Calculated properties

Calculations on Tl2ZnTe2 (space group Ibam) with r2SCAN+rVV10 yield a density of 7.36 g/cm³ and a cohesive energy of 2.65 eV/atom. Calculations on SmOF (space group P63/m) (temperature: 300) with Boltzmann equation in PET-OMat, on a structure that the potential relaxed and DFT didn't yield a share of the lattice thermal conductivity that is tunnelling between modes at 300 K by the Boltzmann equation in a learned potential of 10 %, a share of the heat-carrying phonons' scattering that is by four-phonon collisions at 300 K by the Boltzmann equation in a learned potential of 5 % and a free path beyond which half of the heat is carried at 300 K by the Boltzmann equation in a learned potential of 29.5 nm. With isotropic Eliashberg theory in PBEsol, we obtain for NaCl-type thorium mononitride a superconducting temperature by isotropic Eliashberg theory of 1.1 K. In the lab, it shows a superconducting temperature of 3.2 K. With r2SCAN, of the electrons alone, at long wavelengths, we obtain for Na2Sr(CO3)2 (space group P1) a refractive index of 1.539 and a birefringence of 0.140. Calculations on Ca3PN (space group R-3c) with r2SCAN+rVV10 yield a static dielectric constant of 27.8. Calculations on LiB2CN (space group Pbcm) with the Bethe-Salpeter equation (on r2SCAN's bands) yield a binding energy of the lowest singlet exciton by the Bethe-Salpeter equation of 0.215 eV, a height of the first bright exciton above the lowest singlet of 0.000 meV, a separation of the lowest singlet from the first that isn't dark of 0.000 meV and a height of the lowest singlet exciton above the lowest triplet of 18.2 meV. Calculations on AlO(OH) (aluminum oxide hydroxide) (space group Pmn21) with r²SCAN yield a formation energy of -2.48 eV/atom. Experimentally, AlO(OH) (boehmite, Cmcm) has a formation enthalpy of -996.4 kJ/mol (298.15 K). Calculations on Sc2B2C (space group R-3m) with r2SCAN+rVV10 yield a density of 3.66 g/cm³, an energy above competing phases of 111 meV/atom, a cohesive energy of 6.45 eV/atom and a states at Fermi level of 0.21 per eV per atom.